| compound | symmetry | system | experiment | functional | remark | result |
|---|---|---|---|---|---|---|
| Cd2GeS4 | I-4, #82 | with the lattice vectors of Cd2GeSe4 | - | PBEsol | - | lowest q = 0 optical phonon frequency ν_opt (minus sign if imaginary) 63.15 cm-1 |
| NbIrCo | P63/mmc | +3.6% uniaxial strain along [11-20], other dimensions held | - | r2SCAN | - | lowest q = 0 optical phonon frequency ν_opt (minus sign if imaginary) 80.94 cm-1 |
| BaCa8As6 | R-3 | - | - | PBEsol | - | mean atomic volume 29.0 A^3/atom |
| Ga4TeSeS2 | Cm, #8 | - | - | r2SCAN+D3(BJ) | - | calculated Eg 1.35 eV |
| CsPdBr3 | C2/m, #12 | +4.5% biaxial strain parallel to (100) | - | r2SCAN+D3(BJ)-ATM | without LO-TO splitting | maximum zone-center phonon frequency (no LO-TO splitting) 257 cm-1 |
| CdMg4S4Se | I-4m2, #119 | -3% biaxial strain parallel to (110) | - | r2SCAN | - | lowest q = 0 optical phonon frequency ν_opt (minus sign if imaginary) 52.19 cm-1; average ε∞ 4.183; orientationally averaged refractive index in the long-wavelength limit 2.045 |
| Mn4GaC | I422, #97 | - | - | LDA | not the ground state; doubtful | formation energy 0.40 eV atom⁻¹ |
| Lu3InC2F4 | Cm, #8 | - | - | r2SCAN+D3(BJ) | doubtful | harmonic mean of the directional hole effective masses 0.710 m0 |
| 3C-silicon carbide | F-43m, #216 | +0.5% biaxial strain parallel to (111) | - | GFN1-xTB (tight binding) | - | lowest q = 0 optical phonon frequency ν_opt (minus sign if imaginary) 675.9 cm-1 |
| Mn2VAl3 | P4/mmm | - | - | PBEsol | - | polycrystalline shear wave velocity 4.021 km/s; Debye temperature derived from elastic moduli 563.0 K |
| HfTaNbIr | F-43m, #216 | - | - | WC | - | calculated Eg 0.00 eV |
| BeHgGeSe4 | I-4, #82 | - | - | HSE06 | - | calculated Eg 1.73 eV |
| TiVW6 | P4/mmm, #123 | - | - | r2SCAN | doubtful: the average over energy may be far from the value at the Fermi level itself, and can even change the other way | DOS within ~0.2 eV of EF 0.559 states/eV per atom |
| Sn3MgO4 | Amm2, #38 | +4.5% shear, axes [010] and [100] | - | HSE06 | - | calculated Eg 1.46 eV |
| KSc2NbO6 | R3, #146 | with the lattice vectors of KLu2NbO6 | - | r2SCAN | without LO-TO splitting | maximum zone-center phonon frequency (no LO-TO splitting) 676 cm-1 |
| CaLa2Au | R-3m, #166 | - | - | MS-PBEl | - | formation energy -0.31 eV atom⁻¹ |
| GeHfO3 | R3m, #160 | - | - | SCAN | - | calculated direct gap Eg,dir 4.030 eV |
| Ba3B2Ti3O12 | P-62m, #189 | - | - | r2SCAN+D3(BJ)-ATM | - | formation energy -3.25 eV atom⁻¹ |
| ceria (cerium(IV) oxide) | Fm-3m, #225 | +1.5% [001] uniaxial strain | unstrained CeO2 (Fm-3m): refractive index = 2.4 | HSE06+BSE | doubtful | binding energy Eb of the lowest-energy direct exciton 0.434 eV; EX (lowest bright state) 3.180 eV; index of refraction at 589 nm (excitons included) 2.755 |
| BaNa2Mg | Fm-3m, #225 | with the lattice vectors of BaCa2Mg | - | vdW-DF3-opt2 | - | DOS within ~0.2 eV of EF 0.959 states/eV per atom; mean magnitude of the group velocity on the Fermi surface 3.532 10⁵ m/s |
| orthorhombic nickel germanide | Pnma, #62 | +0.8% biaxial strain parallel to (010) | - | HSE06 | - | lowest q = 0 optical phonon frequency ν_opt (minus sign if imaginary) 108.9 cm-1 |
| fct iron platinum | - | +3% [100] uniaxial strain | unstrained FePt (P4/mmm): net moment = 1.7 μB/atom | PBEsol | - | net magnetization 1.64 μ_B/atom |
| nine-layer rhombohedral barium ruthenate | - | +0.8% [0001] uniaxial strain | - | HSE06 | - | calculated Eg 0.00 eV |
| Pt3Pd3Ge2Si | Amm2 | - | - | PBEsol | - | lowest q = 0 optical phonon frequency ν_opt (minus sign if imaginary) 54.33 cm-1; e-ph coupling constant 0.312; 300 K electron mean free path 9.479 nm |
| AlGa2PO7 | Cm, #8 | - | - | PBEsol | - | effective mass of electrons 0.38 m0 |
| Ta2NbAsP2 | Amm2 | -2% uniaxial strain along [001] | - | LDA | - | mean atomic volume 15.6 A^3/atom |
| ScAlN2 | I41/amd | -4.5% biaxial strain in the (110) plane | - | r2SCAN | - | energy relative to the unstrained structure 79.73 meV atom⁻¹; avg. in-plane stress (+ = tension) -29.97 GPa |
| Ba2AlSi3 | Imm2, #44 | with the lattice vectors of Ca2AlSi3 | - | HSE06 | - | calculated Eg 0.00 eV |
| GeS2 | I41/amd | - | - | HSE06 | without LO-TO splitting | maximum zone-center phonon frequency (no LO-TO splitting) 454 cm-1 |
| LiMnO2 | P2/c | - | - | PBEsol+DMFT | - | largest long-lived d-shell local moment in the paramagnetic state 3.858 μ_B; largest equal-time local magnetic moment of any d shell 3.941 μ_B |
| In7Sn2 | P-31m, #162 | - | - | HSE12s | - | calculated Eg 0.00 eV |
| Li3VS2Se2 | Cmm2 | - | - | HSE06 | - | effective mass of electrons 2.08 m0 |